In the lab, TaO2F (perovskite-type with empty A site, Pm-3m) shows a band gap of 4.1 eV (powder, diffuse reflectance). According to hybrid DFT (HSE06), TaO2F (space group Imma, No. 74) has a calculated E_gap of 4.09 eV.

At the DFT (r2SCAN) level, Y2PdCu3Al4 (space group P-4m2) shows a lightness in the CIE L*a*b* color space of 79, an a* value of 9, a b* (CIELAB color) of 15 and a CIELAB chroma C* of 18.

According to DFT (r2SCAN), intermetallic YTi2Al5 (space group I4/mmm, No. 139) has a mean atoms-in-molecules (AIM) charge on Y of 1.25 e, a mean atoms-in-molecules (AIM) charge on Ti of 0.81 e and a mean atoms-in-molecules (AIM) charge on Al of -0.58 e.

According to DFT (r2SCAN), YbZn11 (space group I41/amd) has a hyperbolic bandwidth of 0.00 eV and an average interband contribution to Im(ε) in the 800–2500 nm range of 58.

According to r²SCAN+rVV10, K4Br3Cl (space group Pm-3m, No. 221) has a conduction-band effective mass of 0.40 m_0.

At the DFT (r2SCAN) level, intermetallic ScCuGa5 (space group P4/mmm, No. 123) shows a product of resistivity and electron mean free path along the least favourable axis of 13.6 ×10⁻¹⁶ Ω m².

At the DFT (r2SCAN) level, VCrP2 (vanadium chromium phosphide) (space group P-3m1, No. 164) shows a volume of 14.2 Å^3/atom.

According to DFT (r2SCAN), Ni7As2Te (space group I4/mmm, No. 139) has an ε_1 at 633 nm of -3.3 and an imaginary permittivity ε″ at 633 nm of 15.

At the DFT (r2SCAN) level, V2Ni3Rh3 (space group Pmmm) shows an optical reflectivity R at 450 nm of 70 %, an optical reflectivity R at 550 nm of 70 %, an optical reflectivity R at 633 nm of 70 % and an optical reflectivity R at 650 nm of 70 %.

According to DFT (r2SCAN), intermetallic Sr5Mg4In4 (space group I4/m, No. 87) has an In magnetic moment of 0.05 μ_B.

According to DFT (r2SCAN), BaPuTiO6 (barium plutonium titanium oxide) (space group P-31c, No. 163) has a Pu magnetic moment of 2.04 μ_B and an O magnetic moment of -0.07 μ_B.

At the DFT (r2SCAN) level, EuGaSn (space group P63/mmc) shows an average QTAIM atomic volume of Eu of 22.0 Å³, an average QTAIM atomic volume of Ga of 22.9 Å³ and an average QTAIM atomic volume of Sn of 35.5 Å³.

According to r²SCAN+rVV10 shifted to the HSE06 gap, C10H10CoI (space group Cmcm, No. 63) has an E_onset (direct absorption, α = 1/μm) of 2.87 eV, a calculated onset energy in excess of the band gap E_g of 0.05 eV, an E_onset (direct absorption, α = 10/μm) of 4.98 eV, an α_direct at λ = 589 nm of 0.00 per μm and a theoretical maximum power conversion efficiency of a 0.5 μm thick solar cell from direct absorption of 5.3 %.

According to DFT (r2SCAN), intermetallic Sr2Au6InGa (space group C2/m, No. 12) has a formation energy per atom of -0.52 eV atom⁻¹.

According to DFT (r2SCAN), intermetallic MnRhAl2 (space group P4/mmm, No. 123) has a largest sphere-integrated spin magnetisation of 3.15 μ_B.

According to r²SCAN+U shifted to the HSE06 gap, CuMnPdO4 (space group Imma) has a n (E ∥ a, λ = 589 nm) of 2.79, a refractive index at 589 nm for light polarized along b of 4.39 and a refractive index along the c axis at 589 nm of 4.17.

According to DFT (r2SCAN), intermetallic Cu2InAl3 (space group P-4m2, No. 115) has a Cu 3d PDOS at E_F (states/eV/Cu atom) of 0.049, an In 5s PDOS at E_F (states/eV/In atom) of 0.031, an In 5p PDOS at E_F (states/eV/In atom) of 0.30 and an Al 3p PDOS at E_F (states/eV/Al atom) of 0.29.

At the r²SCAN+rVV10 level, Ca3Y3MgTe8 (calcium yttrium magnesium telluride) (space group R-3m, No. 166) shows a lightness in the CIE L*a*b* color space of 56, an a* value of 1, a b* (CIELAB color) of -11 and a CIELAB chroma C* of 11.

At the r²SCAN+rVV10 level, Cs2HgBr2F2 (space group I4/mmm) shows a formation energy per atom of -1.97 eV atom⁻¹.

At the r²SCAN+rVV10 level, TlNpH2Br8 (space group P-1, No. 2) shows a magnetic moment of 0.00 μB per atom.

At the DFT (r2SCAN) level, Zr3PdC (space group Cmcm) shows an elastic shear modulus of 68.7 GPa, a Young modulus of 179 GPa, a transverse contraction ratio of 0.30, a density of 7.35 g/cm³, a bulk modulus −V(∂P/∂V) of 149 GPa and a universal anisotropic index of 0.15.

At the r²SCAN+rVV10 level, BaSrAu2As2 (barium strontium gold arsenide) (space group P-3m1, No. 164) shows a magnitude of the Sr quadrupole coupling constant of 2.02 MHz, a max. NQR freq. (Sr) of 0.336 MHz, a V_zz(As) of -17.3 ×10²¹ V/m², an EFG asymmetry parameter η at the As site of 0.00, a magnitude of the As quadrupole coupling constant of 130 MHz and a max. NQR freq. (As) of 65.0 MHz.

According to DFT (r2SCAN), intermetallic ZnGa4Sn (space group C2/m, No. 12) has a first-neighbor distance r(Ga–Ga) of 2.55 angstrom, a nearest-neighbour Zn–Ga distance of 2.61 angstrom and a nearest-neighbour Ga–Sn distance of 2.89 angstrom.

At the DFT (r2SCAN) level, SrLaCu3 (space group Cmcm) shows a lightness in the CIE L*a*b* color space of 80, an a* value of 7, a b* (CIELAB color) of 10 and a CIELAB chroma C* of 13.